Calculated properties

1. NaInO (C2/m): HSE06 calculated band-gap energy 0.0 eV
2. KScO2 (R-3m, #166): HSE06 calculated band-gap energy 5.4 eV
3. Ag2NiF4 (P21/c, #14): HSE06 calculated band-gap energy 2.6 eV
4. NdPtAl3 (I4mm, #107): r2SCAN+rVV10 (remark: 4f levels left out) calculated band-gap energy 0.0 eV
5. Pb3SnTe4 (P4/mmm, #123): HSE06 (remark: without spin-orbit coupling) calculated band-gap energy 0.7 eV
6. Li8TiO6 (P63cm, #185): HSE06 calculated band-gap energy 6.0 eV
7. PbCuF6 (P-1, #2): HSE06 calculated band-gap energy 2.8 eV
8. Zr3GeO8 (I-42m, #121): an optimally tuned hybrid with spin-orbit coupling calculated band-gap energy 6.2 eV
9. CaNbO4 (P21/c, #14): HSE06 calculated band-gap energy 3.9 eV
10. SrLa2O4 (Fd-3m, #227): HSE06 calculated band-gap energy 5.2 eV
11. CdBeS2 (I-42d, #122): r2SCAN+rVV10 calculated band-gap energy 3.0 eV
12. Cu2CdSiTe2S2 (Fmm2, #42): HSE06 calculated band-gap energy 1.2 eV
13. CaLa2H8 (Immm, #71): HSE06 calculated band-gap energy 2.0 eV
14. uranyl difluoride (R-3m, #166): HSE06 calculated band-gap energy 5.0 eV
15. LuSb3O9 (P21/m): r2SCAN+rVV10 calculated band-gap energy 2.2 eV
16. NdAlGe (I41md): HSE06 (remark: 4f levels left out) calculated band-gap energy 0.0 eV
17. chromium dioxide (Pnma, #62): HSE06 calculated band-gap energy 1.4 eV
18. PbMg2Cl6 (P-31m, #162): r2SCAN calculated band-gap energy 4.3 eV
19. Ag2ZnSiSe4 (I-4, #82): DD-r2SCANH with spin-orbit coupling calculated band-gap energy 2.2 eV
20. rock-salt yttrium mononitride (Fm-3m, #225): r2SCAN calculated band-gap energy 0.6 eV; vs experiment: band gap = 1.5 eV
21. Fe3Pt2 (I4/mmm, #139): r2SCAN calculated band-gap energy 0.0 eV
22. CaY2BeO5 (Pnma): HSE06 calculated band-gap energy 4.8 eV
23. K2BaSb2O7 (I4/mmm, #139): HSE06 calculated band-gap energy 1.7 eV
24. Sb2TeSe2 (R3m, #160), start: HSE06: G₀W₀@HSE06 with spin-orbit coupling calculated band-gap energy 0.3 eV
25. double perovskite Sr2CaTeO6: HSE06 calculated band-gap energy 5.4 eV; vs experiment: band gap = 3.75 eV (monoclinic double perovskite, ceramic, UV-vis diffuse reflectance)
26. Mg3HgTe4 (P-43m, #215): DD-RSH-CAM with spin-orbit coupling calculated band-gap energy 2.2 eV
27. Ni3In2S2 (R-3m, #166): r2SCAN calculated band-gap energy 0.0 eV
28. Sr3Sc4O9 (R3, #146): HSE06 calculated band-gap energy 5.1 eV
29. LiBeAs (P4/nmm, #129): DD-RSH-CAM with spin-orbit coupling calculated band-gap energy 1.6 eV
30. Sr5Mn5O13 (P4/m): HSE06 calculated band-gap energy 2.0 eV
31. Nd2OsSi2 (C2/m, #12): r2SCAN+rVV10 (remark: 4f levels left out) calculated band-gap energy 0.0 eV
32. SrCa2N2 (P-3m1, #164): HSE06 calculated band-gap energy 2.7 eV